Computed values

| Compound | Symmetry | System | Method | net spin moment [Bohr magnetons per atom] | measured |
|---|---|---|---|---|---|
| D022 VPt₃ | I4/mmm | +1.5% strain along [110], no Poisson relaxation | HSE06 | 0.31 | unstrained VPt3 (I4/mmm): saturation moment per atom 0.025 μB (4.2 K, high-field magnetization to 150 kOe) |